Compound, Symmetry, Case, Functional, Result, measured
Li2TaNbO6, "R-3, #148", -, GGA-PBE, lattice parameter a 5.210 Å; lattice parameter c 13.85 Å; mass per unit volume 5.871 g/cm³; average nearest-neighbor distance 1.999 Å, -
LaH2F, "P6/mmm, #191", -, GGA-PBEsol, lattice parameter a 4.138 Å; lattice parameter c 4.610 Å; mass per unit volume 3.884 g/cm³; average nearest-neighbor distance 2.347 Å; smallest first-neighbour distance of lanthanum 2.305 Å; longest La–X distance (X = first-shell neighbor) 2.389 Å, -
ScAlO3, "R3m, #160", -, r²SCAN, lattice parameter a 5.134 Å; lattice parameter c 6.600 Å; mass per unit volume 3.966 g/cm³; average nearest-neighbor distance 1.866 Å, "ScAlO3 (perovskite, Pnma): density 4.28 g/cm³"
PdNiSi2, "Pmc21, #26", -, GGA-PBE, lattice parameter a 3.396 Å; b 5.931 Å; lattice parameter c 5.411 Å; mass per unit volume 6.744 g/cm³; average nearest-neighbor distance 2.349 Å; smallest first-neighbour distance of palladium 2.417 Å, -
Rh3Cu3Al2, "R-3m, #166", 8 GPa, GGA-PBE, lattice parameter a 4.203 Å; lattice parameter c 20.39 Å; mass per unit volume 8.834 g/cm³; average nearest-neighbor distance 2.516 Å; smallest first-neighbour distance of rhodium 2.458 Å; longest Rh–X distance (X = first-shell neighbor) 3.071 Å, -
In4GaPSb4, Cm, -2% biaxial strain in the (010) plane, GGA-PBE, lattice parameter a 14.74 Å; b 4.605 Å; lattice parameter c 10.88 Å; mass per unit volume 5.429 g/cm³; average nearest-neighbor distance 2.665 Å; smallest first-neighbour distance of antimony 2.653 Å, -
Sc8AlInN10, "P2/m, #10", ε_biax = +4.5% in the (001) plane, LDA, lattice parameter a 5.676 Å; b 3.276 Å; lattice parameter c 12.54 Å; mass per unit volume 4.621 g/cm³; average nearest-neighbor distance 2.221 Å; smallest first-neighbour distance of indium 2.299 Å, -
Pb2ZrTiO6, "P4/mmm, #123", -, r²SCAN, lattice parameter a 4.072 Å; lattice parameter c 8.062 Å; mass per unit volume 8.066 g/cm³; average nearest-neighbor distance 2.149 Å, -
LuMo6S8, "R-3, #148", ε_biax = -1.2% in the (0001) plane, LDA, lattice parameter a 8.783 Å; lattice parameter c 11.22 Å; mass per unit volume 6.693 g/cm³; average nearest-neighbor distance 2.408 Å; smallest first-neighbour distance of sulfur 2.382 Å; longest S–X distance (X = first-shell neighbor) 2.657 Å, "unstrained LuMo6S8 (rhombohedral, R-3): a = 9.08, c = 11.15 Å (hexagonal axes)"
MoAlGe, "P3212, #153", ε_biax = +2.4% in the (0001) plane, GGA-PBEsol, lattice parameter a 4.919 Å; lattice parameter c 6.597 Å; mass per unit volume 7.046 g/cm³; average nearest-neighbor distance 2.613 Å; smallest first-neighbour distance of germanium 2.613 Å; longest Ge–X distance (X = first-shell neighbor) 2.850 Å, -
AuBe5-type ZrNi5, -, ε_biax = -2.4% in the (111) plane, GGA-PBE, lattice parameter a 6.642 Å; mass per unit volume 8.732 g/cm³; average nearest-neighbor distance 2.448 Å; smallest first-neighbour distance of nickel 2.299 Å; longest Ni–X distance (X = first-shell neighbor) 2.946 Å; relative change in the (111) interplanar spacing 1.967 %, "unstrained ZrNi5 (F-43m): a = 6.708 Å (powder, X-ray diffraction)"
In4P3As, "Amm2, #38", -, GGA-PBE, lattice parameter a 4.255 Å; b 8.508 Å; lattice parameter c 12.02 Å; mass per unit volume 4.785 g/cm³; average nearest-neighbor distance 2.592 Å; smallest first-neighbour distance of indium 2.577 Å, -
Hf3ZrO8, "Pmm2, #25", ε_biax = +0.8% in the (100) plane, GGA-PBEsol, lattice parameter a 3.539 Å; b 7.178 Å; lattice parameter c 5.183 Å; mass per unit volume 9.519 g/cm³; average nearest-neighbor distance 2.057 Å; smallest first-neighbour distance of oxygen 2.050 Å, -
Cs2Cd2Cl3Br3, P-6m2, -, GGA-PBE, lattice parameter a 7.740 Å; lattice parameter c 6.762 Å; mass per unit volume 3.961 g/cm³; average nearest-neighbor distance 2.952 Å; smallest first-neighbour distance of chlorine 2.673 Å; longest Cl–X distance (X = first-shell neighbor) 2.673 Å, -
GaInO3, "C2/m, #12", 4 GPa, GGA-PBEsol, lattice parameter a 11.12 Å; b 3.123 Å; lattice parameter c 6.682 Å; mass per unit volume 6.843 g/cm³; average nearest-neighbor distance 1.961 Å; smallest first-neighbour distance of indium 2.053 Å, -
BaGeF6, "R-3m, #166", ε_biax = +1.6% in the (0001) plane, GGA-PBE, lattice parameter a 7.617 Å; lattice parameter c 7.161 Å; mass per unit volume 4.485 g/cm³; average nearest-neighbor distance 1.969 Å; smallest first-neighbour distance of fluorine 1.838 Å; longest F–X distance (X = first-shell neighbor) 1.838 Å, "unstrained BaGeF6 (BaSiF6 type, R-3m): a = 7.3, c = 7.11 Å; unstrained BaGeF6 (R-3m): density 4.56 g/cm³"
HfZr2TiO8, "P-42m, #111", -, GGA-PBEsol, lattice parameter a 5.046 Å; lattice parameter c 5.034 Å; mass per unit volume 6.953 g/cm³; average nearest-neighbor distance 1.989 Å; smallest first-neighbour distance of zirconium 2.097 Å; longest Zr–X distance (X = first-shell neighbor) 2.313 Å, -
HfZr3O8, "P-4m2, #115", -, GGA-PBEsol, lattice parameter a 3.578 Å; lattice parameter c 10.33 Å; mass per unit volume 7.285 g/cm³; average nearest-neighbor distance 2.072 Å; smallest first-neighbour distance of hafnium 2.064 Å; longest Hf–X distance (X = first-shell neighbor) 2.064 Å, -
In7AlN8, "Pm, #6", ε_biax = -0.5% in the (001) plane, r²SCAN, lattice parameter a 6.028 Å; b 3.468 Å; lattice parameter c 11.34 Å; mass per unit volume 6.602 g/cm³; average nearest-neighbor distance 2.083 Å; smallest first-neighbour distance of indium 2.125 Å, -
VSnSe4, "P-3m1, #164", -, PBE+D3(BJ), lattice parameter a 3.648 Å; lattice parameter c 11.63 Å; mass per unit volume 6.014 g/cm³; average nearest-neighbor distance 2.612 Å; smallest first-neighbour distance of vanadium 2.545 Å; longest V–X distance (X = first-shell neighbor) 2.545 Å, -
GaN, "Fmm2, #42", 1.5 GPa, rVV10, lattice parameter a 3.300 Å; lattice parameter c 5.498 Å; mass per unit volume 5.076 g/cm³; average nearest-neighbor distance 1.867 Å, "GaN (hexagonal, P63mc) at ambient pressure: density 6.07 g/cm³"
NbN, "P63mc, #186", -, GGA-PBEsol, lattice parameter a 3.156 Å; lattice parameter c 5.973 Å; mass per unit volume 6.892 g/cm³; average nearest-neighbor distance 1.971 Å, "NbN (fcc, Fm-3m): density 8.4 g/cm³ (298 K)"
Pd4Au3Ag, "C2/m, #12", ε_biax = +1.5% in the (100) plane, GGA-PBE, lattice parameter a 12.32 Å; b 2.897 Å; lattice parameter c 9.585 Å; mass per unit volume 13.96 g/cm³; average nearest-neighbor distance 2.842 Å; smallest first-neighbour distance of palladium 2.835 Å, -
SrHfRu4Si4, C2/m, -, GGA-PBEsol, lattice parameter a 10.30 Å; b 4.127 Å; lattice parameter c 8.292 Å; mass per unit volume 8.049 g/cm³; average nearest-neighbor distance 2.474 Å; angle β between the conventional lattice vectors a and c 113.6 degrees, -
CoPt2Ni, "Pmmm, #47", ε_biax = +3% in the (100) plane, GGA-PBEsol, lattice parameter a 2.620 Å; b 3.729 Å; lattice parameter c 5.496 Å; mass per unit volume 15.71 g/cm³; average nearest-neighbor distance 2.620 Å; smallest first-neighbour distance of nickel 2.620 Å, -
SbFe3F12, "Im-3m, #229", -, PBE+U, lattice parameter a 8.073 Å, -
In6AlAs7, "I-4m2, #119", -3% strain applied along the [110] axis, GGA-PBEsol, lattice parameter a 4.226 Å; lattice parameter c 42.55 Å; mass per unit volume 5.425 g/cm³; average nearest-neighbor distance 2.593 Å; smallest first-neighbour distance of arsenic 2.491 Å; longest As–X distance (X = first-shell neighbor) 2.630 Å, -
Ag3Cu3Sn2, Pmm2, -0.5% biaxial strain in the (001) plane, GGA-PBEsol, lattice parameter a 4.509 Å; b 5.735 Å; lattice parameter c 4.974 Å; mass per unit volume 9.704 g/cm³; average nearest-neighbor distance 2.735 Å; smallest first-neighbour distance of copper 2.691 Å, -
WMoSe4, -, sheet, GGA-PBE, lattice parameter a 3.319 Å; b 5.749 Å; average nearest-neighbor distance 2.543 Å; thickness d from the bottommost to the topmost atom 3.349 Å; smallest first-neighbour distance of molybdenum 2.542 Å; longest Mo–X distance (X = first-shell neighbor) 2.547 Å, -
PtNi5, P2/m, +2.25% uniaxial strain along [010], GGA-PBE, lattice parameter a 4.349 Å; b 2.664 Å; lattice parameter c 6.182 Å; mass per unit volume 11.33 g/cm³; average nearest-neighbor distance 2.494 Å; smallest first-neighbour distance of nickel 2.466 Å, -
In4GaPAs4, "R3m, #160", -2.4% strain applied along the [0001] axis, GGA-PBEsol, lattice parameter a 4.243 Å; lattice parameter c 50.46 Å; mass per unit volume 5.444 g/cm³; average nearest-neighbor distance 2.539 Å; smallest first-neighbour distance of phosphorus 2.341 Å; longest P–X distance (X = first-shell neighbor) 2.565 Å, -
NiCu4Zn5, P4/mmm, +0.8% biaxial strain in the (001) plane, GGA-PBE, lattice parameter a 2.745 Å; lattice parameter c 17.19 Å; mass per unit volume 8.202 g/cm³; average nearest-neighbor distance 2.583 Å; smallest first-neighbour distance of zinc 2.524 Å; longest Zn–X distance (X = first-shell neighbor) 2.745 Å, -